Compound  Symmetry  Method  Result  measured
Ba4NiO6  R-3c  r²SCAN+U  first-order pressure coefficient of the electronic gap -2.6 meV/GPa; calculated change in band gap per unit volumetric strain 0.21 eV; calculated direct band gap deformation potential ∂E_g,dir/∂ln V 0.21 eV; B 80.8 GPa  -
C7H8ClNO6  P-1  r²SCAN+rVV10  first-order pressure coefficient of the electronic gap -126 meV/GPa; calculated change in band gap per unit volumetric strain 1.92 eV; calculated direct band gap deformation potential ∂E_g,dir/∂ln V 1.52 eV; B 15.2 GPa  -
Na4SeO5  P-1  r²SCAN  first-order pressure coefficient of the electronic gap 37.7 meV/GPa; calculated change in band gap per unit volumetric strain -2.02 eV; calculated direct band gap deformation potential ∂E_g,dir/∂ln V -2.10 eV; B 53.4 GPa  -
Ac(HF)(BF4)2F  P21/m  r²SCAN  first-order pressure coefficient of the electronic gap 79.7 meV/GPa; calculated change in band gap per unit volumetric strain -2.43 eV; calculated direct band gap deformation potential ∂E_g,dir/∂ln V -2.42 eV; B 30.5 GPa  -
KGaAs2O7  P-1  r²SCAN  first-order pressure coefficient of the electronic gap 66.5 meV/GPa; calculated change in band gap per unit volumetric strain -3.35 eV; calculated direct band gap deformation potential ∂E_g,dir/∂ln V -3.54 eV; B 50.4 GPa  -
C13H9CdNO4  C2/c  r²SCAN+rVV10  first-order pressure coefficient of the electronic gap -82.7 meV/GPa; calculated change in band gap per unit volumetric strain 0.95 eV; calculated direct band gap deformation potential ∂E_g,dir/∂ln V 0.77 eV; B 11.4 GPa  -
Sr2Ag2SeSF2  P4mm  r²SCAN  first-order pressure coefficient of the electronic gap 41.6 meV/GPa; calculated change in band gap per unit volumetric strain -2.54 eV; calculated direct band gap deformation potential ∂E_g,dir/∂ln V -2.54 eV; B 61.1 GPa  -
Tl3HfF7  R3m  r²SCAN  first-order pressure coefficient of the electronic gap -60.6 meV/GPa; calculated change in band gap per unit volumetric strain 1.94 eV; calculated direct band gap deformation potential ∂E_g,dir/∂ln V 0.96 eV; B 32.0 GPa  -
cuprous bromide-IV  -  r²SCAN+rVV10  first-order pressure coefficient of the electronic gap -21.5 meV/GPa; calculated change in band gap per unit volumetric strain 0.49 eV; calculated direct band gap deformation potential ∂E_g,dir/∂ln V 0.49 eV; B 22.8 GPa  CuBr (F-43m): bulk modulus 36.6 GPa (powder, high-pressure neutron diffraction)
K2S2O6  P321  r²SCAN  first-order pressure coefficient of the electronic gap 134 meV/GPa; calculated change in band gap per unit volumetric strain -2.04 eV; calculated direct band gap deformation potential ∂E_g,dir/∂ln V -2.04 eV; B 15.3 GPa  -
C5H4Br2CuN  P21/c  r²SCAN+rVV10  first-order pressure coefficient of the electronic gap 38.7 meV/GPa; calculated change in band gap per unit volumetric strain -0.61 eV; calculated direct band gap deformation potential ∂E_g,dir/∂ln V 0.52 eV; B 15.8 GPa  -
LaO2  P-1  r²SCAN  first-order pressure coefficient of the electronic gap -31.6 meV/GPa; calculated change in band gap per unit volumetric strain 3.17 eV; calculated direct band gap deformation potential ∂E_g,dir/∂ln V 3.03 eV; d(log moment)/d(log volume) 0.01; B 100 GPa  -
SrAg2TiS4  I222  r²SCAN  first-order pressure coefficient of the electronic gap -54.6 meV/GPa; calculated change in band gap per unit volumetric strain 2.49 eV; calculated direct band gap deformation potential ∂E_g,dir/∂ln V 2.49 eV; B 45.6 GPa  -
La4O4SeS2  Amm2  r²SCAN  first-order pressure coefficient of the electronic gap 13.3 meV/GPa; calculated change in band gap per unit volumetric strain -1.11 eV; calculated direct band gap deformation potential ∂E_g,dir/∂ln V -1.11 eV; B 82.9 GPa  -
MgGa2O4  P4122  r²SCAN  first-order pressure coefficient of the electronic gap 43.4 meV/GPa; calculated change in band gap per unit volumetric strain -8.58 eV; calculated direct band gap deformation potential ∂E_g,dir/∂ln V -8.75 eV; B 198 GPa  MgGa2O4 (spinel, Fd-3m): bulk modulus 192 GPa (single crystal, 298 K, derived from measured elastic stiffnesses)
BaAs2Se4  Cc  r²SCAN+rVV10  first-order pressure coefficient of the electronic gap -241 meV/GPa; calculated change in band gap per unit volumetric strain 5.03 eV; calculated direct band gap deformation potential ∂E_g,dir/∂ln V 3.47 eV; B 20.9 GPa  -